DFT results

We ran LDA on an ultrathin sheet of Bi2 In1 S2 Sb1 Te4 (Pm) (1 layer) (remark: doubtful) and found that its ionization energy is 5.32 eV.
When the (001) facet of Mn1 Nb1 Si2 (P21) (4.8 Å film) is calculated with PBEsol (remark: doubtful), the mean distance to the nearest neighbour is 2.349 Å, the distance between the film's outermost nuclei is 3.947 Å and the shortest distance between two atoms is 2.314 Å.
As measured, CsPbBr3 (Pm-3m) has a = 5.874 Å (perovskite, high-temperature form). As measured, CsPbBr3 (orthorhombic, Pnma) has a density of 4.87 g/cm³ (300 K). We ran LDA on cubic CsPbBr3 (Pm-3m) and found that its lattice constant a is 5.786 Å, its density is 4.970 g/cm³, its mean distance to the nearest neighbour is 3.133 Å and its mean distance from Br to its 2 nearest neighbours is 2.893 Å.
When YScInN3 (Imm2) is calculated with PBE, the volume is 13.1 Å³ per atom.
We ran MACE-MPA-0 (machine-learned potential) on a neutral missing Si atom (VSi) (site 1 of 2) in ordered Ge0.5Si2.5N4 (I-4) (28-atom cell, from the pure elements) and found that its formation energy is 10.45 eV.
When an ultrathin sheet of Mo1 Re1 S4 (Cm) (2 layers) is calculated with PBE+D3(BJ), the cleavage energy is 0.59 J/m².
Measurements on bulk HfO2 (monoclinic, P21/c) find a smallest direct gap of 5.61 eV (powder, 300 K, diffuse reflectance). We ran PBEsol on the (100) facet of tetragonal HfO2 (9.0 Å film) and found that its calculated smallest direct gap is 3.253 eV.
When Co4 Fe1 Ni3 (P3m1) is calculated with PBEsol, the lattice constant a is 2.452 Å and the lattice constant c is 16.05 Å.
We ran SCAN on Hf substituting for Sc (HfSc) in Sc1 Zn3 (P63/mmc) (25% Hf) and found that its density of states within about 0.4 eV of the Fermi level is 0.400 states/eV per atom.
When O substituting for N (ON) (next to 3 Al and 1 Ga) in Al2 Ga2 In1 N5 (R3m) (20% O) is calculated with r2SCAN (remark: doubtful: the result may have an error that comes from the set-up or the analysis), the mean distance from the doped site to its 4 nearest neighbours is 2.139 Å.
When the (110) facet of Ag2 Al1 Cu2 (I4mm) (6.3 Å film) is calculated with PBE+D4, the density of states within about 0.2 eV of the Fermi level is 0.369 states/eV per atom.
We ran PBE+D3(BJ) on V substituting for Ta in TaMoS4 (P-6m2) (1 in 4) and found that its density of states within about 0.4 eV of the Fermi level is 0.315 states/eV per atom, its spin polarisation near the Fermi level is -7.06 %, its net spin moment of the cell is 1.539 μB and its largest spin moment on one atom is 0.840 μB.
When the (001) facet of β-Co (6.9 Å film) is calculated with PBEsol, the magnetic moment is 1.75 μB per atom.
We ran PET-OMat-S (machine-learned potential) on a neutral Li vacancy (site 1 of 2) in LiAg (P3m1) (36-atom cell, Ag-rich) and found that its formation energy is 0.52 eV.
We ran PBEsol on Zr substituting for Nb (ZrNb) in Bi1 Li2 Nb1 O6 (R-3) (1 in 4) and found that its net spin moment of the cell is 0.960 μB and its largest spin moment on one atom is 0.056 μB.
We ran PET-OMAD-S+D3(BJ) (machine-learned potential) on Cd3 Li4 P4 Zn1 (P-43m) and found that its shear modulus (Hill average) is 43.09 GPa, its Young's modulus (Hill average) is 107.5 GPa, its highest zone-centre vibration of the computed cell is 376.1 cm⁻¹, its energy of mixing from LiZnP and LiCdP in the F-43m structure is 5.521 meV/atom, its Poisson's ratio (Hill average) is 0.248 and its longitudinal speed of sound in a polycrystal is 5.300 km/s.
We ran r²SCAN+D3(BJ) on an ultrathin sheet of Hf1 S2 Ta1 Te2 (P2/m) (2 layers) and found that its density of states within about 0.2 eV of the Fermi level is 0.480 states/eV per atom.
In experiments on GaF3 (R-3c), the volume is 11.77 Å³/atom (293 K, diffraction). We ran PET-MAD-S 1.6 (machine-learned potential) on rhombohedral GaF3 and found that its volume is 11.4 Å³ per atom.
We ran LDA on a neutral C interstitial defect (C_{i}) in B8 Sc3 Y1 (P6/mmm) (24-atom cell, from the pure elements) (remark: doubtful: it includes the strain energy of another functional's geometry) and found that its formation energy is 2.00 eV.
When C substituting for B in YB6 (Pm-3m) (4.17% C) is calculated with r2SCAN, the lattice constant a is 4.080 Å, the mean distance from the doped site to its 5 nearest neighbours is 1.653 Å and the change in volume per atom is -0.744 %.
Measurements on Ta (Im-3m) find a bulk modulus of 200 GPa. When Ta (Im-3m) is calculated with r2SCAN, the bulk modulus is 202 GPa.
Experimentally, TaN (P-62m) has a volume of 11.34 Å³/atom (diffraction). When TaN (P-62m) is calculated with MACE-MPA-0 (machine-learned potential), the volume is 11.2 Å³ per atom.
We ran HSE06@PBE on the (11-20) surface of MgZnO2 (P3m1) (6.6 Å film) and found that its electron affinity is 3.39 eV.
When Cl substituting for S (ClS) (site 2 of 3) in Pt1 S3 Se1 Ta1 (P3m1) (1 in 12) is calculated with PBE+D3(BJ), the lattice constant a is 3.477 Å, the lattice constant c is 11.04 Å, the mean distance from the doped site to its 3 nearest neighbours is 2.522 Å and the change in volume per atom is 0.502 %.